Calculated properties

Calculations on an isolated sheet of BiSb<sub>3</sub>Te<sub>6</sub> with DFT (PBEsol) yield a lattice constant a of 4.261 Å, a b of 7.394 Å, a mean nearest-neighbour distance of 3.009 Å, a vertical height h between the lowest and highest atoms of 7.409 Å, a min. Te–1NN distance of 2.946 Å and a maximum first-shell bond length around tellurium of 3.199 Å.

With DFT (PBE), we obtain for Hg<sub>5</sub>Co<sub>7</sub>C<sub>3</sub> (Pmma) a lattice constant a of 10.79 Å, a b of 2.752 Å and a cell length c of 13.34 Å.

With PBE+U, we obtain for FeV<sub>2</sub>Na<sub>3</sub>O<sub>6</sub> (C2/m) a lattice constant a of 14.02 Å, a b of 3.055 Å, a cell length c of 6.478 Å and a conventional-cell β of 107.5 °.

Calculations on Cr<sub>2</sub>Co<sub>2</sub>MnO<sub>8</sub> (C2/m) with PBE+U yield a lattice constant a of 9.537 Å, a b of 5.814 Å, a cell length c of 5.055 Å and a conventional-cell β of 97.90 °.

With PBE+U, we obtain for Sn<sub>5</sub>Co<sub>3</sub>Gd<sub>2</sub> (Ibam) a lattice constant a of 10.43 Å, a b of 12.66 Å and a cell length c of 6.264 Å.

With DFT (PBE), we obtain for NiCo<sub>8</sub>Fe<sub>2</sub>Mn (Cmm2) a lattice constant a of 3.543 Å, a b of 10.63 Å, a cell length c of 7.132 Å, a crystal density of 8.618 g/cm^3, a mean nearest-neighbour distance of 2.463 Å and a min. Mn–1NN distance of 2.534 Å.

Calculations on InSb (indium antimonide) (under 2 GPa) with DFT (PBE) yield a lattice constant a of 6.534 Å, a crystal density of 5.633 g/cm^3, a mean nearest-neighbour distance of 2.829 Å, a min. In–1NN distance of 2.829 Å, a maximum first-shell bond length around indium of 2.829 Å and a volume strain ε<sub>V</sub> of -4.722 %. Experimentally, InSb (F-43m) at ambient pressure has a = 6.479 Å (298 K). Experimentally, InSb (cubic, F-43m) at ambient pressure has a density of 5.78 g/cm³.

With DFT (PBE), we obtain for 2H-SiC (P63mc) (+1% uniaxial strain along [0001]) a lattice constant a of 3.089 Å, a cell length c of 5.125 Å, a crystal density of 3.144 g/cm^3, a mean nearest-neighbour distance of 1.895 Å, a min. C–1NN distance of 1.895 Å and a maximum first-shell bond length around carbon of 1.921 Å. When unstrained SiC (2H wurtzite, P63mc) is measured, a = 3.079, c = 5.053 Å (single crystal, X-ray diffraction) and the density is 3.2 g/cm³ (single crystal, X-ray density, X-ray diffraction).

Calculations on AlGa<sub>2</sub>Sb<sub>3</sub> (Imm2) (+3% uniaxial strain parallel to [100]) with DFT (PBE) yield a lattice constant a of 4.545 Å, a b of 13.19 Å, a cell length c of 6.119 Å, a crystal density of 4.814 g/cm^3, a mean nearest-neighbour distance of 2.693 Å and a min. Al–1NN distance of 2.700 Å.

Calculations on ReMoS<sub>3</sub>Se (Pmm2) with rev-vdW-DF2 yield a lattice constant a of 3.160 Å, a b of 12.50 Å, a cell length c of 5.531 Å, a crystal density of 6.951 g/cm^3, a mean nearest-neighbour distance of 2.423 Å and a min. Mo–1NN distance of 2.396 Å.

Calculations on MnIr (P4/mmm) with DFT (PBEsol) yield a lattice constant a of 2.664 Å, a cell length c of 3.572 Å, a crystal density of 16.19 g/cm^3, a mean nearest-neighbour distance of 2.596 Å, a min. Ir–1NN distance of 2.596 Å and a maximum first-shell bond length around iridium of 2.664 Å. Measurements on it find a = 2.726, c = 3.643 Å (diffraction).

With DFT (PBEsol), we obtain for NaZnSb (sodium zinc antimonide) (P4/nmm) a lattice constant a of 4.397 Å, a cell length c of 7.399 Å, a crystal density of 4.880 g/cm^3 and a mean nearest-neighbour distance of 2.903 Å. In the lab, NaZnSb (P4/nmm) shows a = 4.42, c = 7.478 Å (tetragonal PbClF (Cu2Sb) type, single crystal, 173 K, single-crystal X-ray diffraction).

With DFT (r2SCAN), we obtain for Ni<sub>2</sub>PdCoSi<sub>8</sub> (Cm) (-0.8% equibiaxial strain in (001)) a lattice constant a of 12.67 Å, a b of 3.796 Å, a cell length c of 6.749 Å, a crystal density of 5.250 g/cm^3, a mean nearest-neighbour distance of 2.312 Å and a min. Pd–1NN distance of 2.434 Å.

Calculations on MnCr<sub>3</sub>Si<sub>4</sub> (R3) (+0.8% equibiaxial strain in (0001)) with DFT (LDA) yield a lattice constant a of 6.426 Å, a cell length c of 7.715 Å, a crystal density of 5.837 g/cm^3, a mean nearest-neighbour distance of 2.272 Å, a min. Cr–1NN distance of 2.289 Å and a maximum first-shell bond length around chromium of 2.787 Å.

Calculations on delta′-NbN (P63/mmc) with DFT (PBE) yield a lattice constant a of 2.983 Å, a cell length c of 5.564 Å, a crystal density of 8.283 g/cm^3, a mean nearest-neighbour distance of 2.214 Å, a min. N–1NN distance of 2.214 Å and a maximum first-shell bond length around nitrogen of 2.214 Å. Experimentally, it has a = 2.968, c = 5.535 Å (δ (NbN II), hexagonal, X-ray powder diffraction). Experimentally, NbN (fcc, Fm-3m) has a density of 8.47 g/cm³.

With DFT (PBE), we obtain for Ni2Ge (Pnma) a lattice constant a of 5.159 Å, a b of 3.839 Å, a cell length c of 7.274 Å, a crystal density of 8.762 g/cm^3, a mean nearest-neighbour distance of 2.393 Å and a min. Ge–1NN distance of 2.375 Å.

With DFT (PBE), we obtain for Mn<sub>3</sub>CdLi<sub>2</sub>O<sub>8</sub> (R-3m) (+1.5% equibiaxial strain in (11-20)) a lattice constant a of 5.850 Å, a cell length c of 16.81 Å, a crystal density of 4.235 g/cm^3, a mean nearest-neighbour distance of 1.924 Å, a min. O–1NN distance of 1.868 Å and a maximum first-shell bond length around oxygen of 1.964 Å.

With DFT (PBEsol), we obtain for Zn6S5Se (P-4m2) (+1.5% uniaxial strain along [110]) a lattice constant a of 3.840 Å, a cell length c of 16.10 Å, a crystal density of 4.418 g/cm^3, a mean nearest-neighbour distance of 2.335 Å, a min. S–1NN distance of 2.328 Å and a maximum first-shell bond length around sulfur of 2.329 Å.

Calculations on Mo<sub>2</sub>O<sub>3</sub>S<sub>3</sub> (C2/m) with DFT (PBEsol) yield a lattice constant a of 8.463 Å, a b of 9.337 Å, a cell length c of 3.761 Å, a crystal density of 3.756 g/cm^3, a mean nearest-neighbour distance of 2.047 Å and a conventional-cell β of 90.03 °.

With DFT (PBEsol), we obtain for Ir<sub>3</sub>WO<sub>8</sub> (C2/m) (-1.5% equibiaxial strain in (100)) a lattice constant a of 9.358 Å, a b of 6.177 Å, a cell length c of 4.450 Å, a crystal density of 11.47 g/cm^3, a mean nearest-neighbour distance of 1.957 Å and a min. O–1NN distance of 1.944 Å.

Calculations on Zr4Al2CN (P-3m1) with DFT (PBEsol) yield a lattice constant a of 3.264 Å, a cell length c of 14.35 Å, a crystal density of 5.579 g/cm^3 and a mean nearest-neighbour distance of 2.444 Å.

With rVV10, we obtain for In<sub>2</sub>ZnP<sub>2</sub>Br<sub>2</sub> (R3m) a lattice constant a of 4.101 Å, a cell length c of 82.32 Å, a crystal density of 4.293 g/cm^3 and a mean nearest-neighbour distance of 2.614 Å.

With DFT (r2SCAN), we obtain for glaserite-type Cr<sub>2</sub>NaK<sub>3</sub>O<sub>8</sub> (under 3 GPa) a lattice constant a of 5.670 Å, a cell length c of 7.348 Å, a crystal density of 3.021 g/cm^3, a mean nearest-neighbour distance of 1.900 Å, a min. Na–1NN distance of 2.272 Å and a maximum first-shell bond length around sodium of 2.272 Å. In experiments on Cr2NaK3O8 (P-3m1) at ambient pressure, a = 5.858, c = 7.523 Å. In experiments on Cr2NaK3O8 (hexagonal, P-3m1) at ambient pressure, the density is 2.767 g/cm³.

With DFT (PBEsol), we obtain for ZnMgGe<sub>2</sub>O<sub>6</sub> (R3) a lattice constant a of 4.971 Å, a cell length c of 13.83 Å, a crystal density of 5.571 g/cm^3 and a mean nearest-neighbour distance of 1.903 Å.